Calculated properties

Calculations on Ta3Nb3C5N (#6) with DFT (r2SCAN) yield a mean atomic volume of 12 A^3/atom.

With PET-OMat-S (machine-learned potential), we obtain for Li3PS4 (I-42m) a mean atomic volume of 20 A^3/atom.

With PET-OMAD-S (machine-learned potential), we obtain for ZnSiAsBi (#160) a mean atomic volume of 26 A^3/atom.

Calculations on Ga3InN4 (Cm) with GFN1-xTB (tight binding) yield a mean atomic volume of 14 A^3/atom.

With DFT (r2SCAN), we obtain for CaLa (#221) a mean atomic volume of 40 A^3/atom.

Calculations on SiC3 (#9) with PET-OMat-S (machine-learned potential) yield a mean atomic volume of 7 A^3/atom.

With DFT (PBEsol), we obtain for ZnSiO3 (#72) a mean atomic volume of 14 A^3/atom. In the lab, ZnSiO3 (C2/c) shows a volume of 11.05 Å³/atom (diffraction).

With PET-MAD-S 1.6 (machine-learned potential), we obtain for Si8GeC3 (#6) a mean atomic volume of 15 A^3/atom.

With DFT (PBE), we obtain for Hf4N3 (#69) a mean atomic volume of 13 A^3/atom.

Calculations on ScTaFeCo (P4mm) with DFT (PBE) yield a mean atomic volume of 15 A^3/atom.

With DFT (r2SCAN), we obtain for MgZnO2 (P-4m2) a mean atomic volume of 12 A^3/atom.

With PET-OMAD-S (machine-learned potential), we obtain for SnAs (#139) a mean atomic volume of 23 A^3/atom.

Calculations on Co2GeSi (P21) with DFT (PBEsol) yield a mean atomic volume of 11 A^3/atom.

With DFT (PBE), we obtain for YOBr (#129) a mean atomic volume of 23 A^3/atom.

With DFT (PBEsol), we obtain for MgCd2Hg3S6 (#8) a mean atomic volume of 25 A^3/atom.

With SevenNet-0 (machine-learned potential), we obtain for NiPt5GeSi5 (#6) a mean atomic volume of 15 A^3/atom.

With PBEsol+D3(BJ), we obtain for InGaSe2 (#160) a mean atomic volume of 25 A^3/atom.

Calculations on AsP (R3m) with DFT (PBEsol) yield a mean atomic volume of 18 A^3/atom.

Calculations on Pb3Se2Te (I4/mmm) with PET-OMat-S (machine-learned potential) yield a mean atomic volume of 32 A^3/atom.

With DFT (r2SCAN), we obtain for Hg3ZnS2Se2 (#25) a mean atomic volume of 26 A^3/atom.

Calculations on TiCoSi (#189) with DFT (PBEsol) yield a mean atomic volume of 13 A^3/atom.

With MACE-MPA-0 (machine-learned potential), we obtain for HfGe2SiO8 (#10) a mean atomic volume of 10 A^3/atom.

Calculations on Fe2RuPb (#225) with SevenNet-0 (machine-learned potential) yield a mean atomic volume of 15 A^3/atom.

With DFT (r2SCAN), we obtain for LaY3O6 (#156) a mean atomic volume of 14 A^3/atom.

With DFT-LDA, we obtain for FeTeSe (#31) a mean atomic volume of 18 A^3/atom.

With DFT (PBE), we obtain for WMo (#11) a mean atomic volume of 16 A^3/atom.

Calculations on LiC (#71) with DFT (r2SCAN) yield a mean atomic volume of 12 A^3/atom. When it is measured, the volume is 11.99 Å³/atom (diffraction).

Calculations on Ga5P2As3 (R3m) with SevenNet-0+D3(BJ) (machine-learned potential) yield a mean atomic volume of 22 A^3/atom.

With DFT (r2SCAN), we obtain for InGaTe2 (#140) a mean atomic volume of 31 A^3/atom.

With DFT (PBE), we obtain for Sc5InN6 (#12) a mean atomic volume of 12 A^3/atom.

Calculations on GdCl3 (P63/m) with PET-OMat-S (machine-learned potential) yield a mean atomic volume of 25 A^3/atom. Experimentally, GdCl3 (P63/m) has a volume of 24.09 Å³/atom (diffraction).

Calculations on SiGe (#45) with MACE-MPA-0 (machine-learned potential) yield a mean atomic volume of 20 A^3/atom.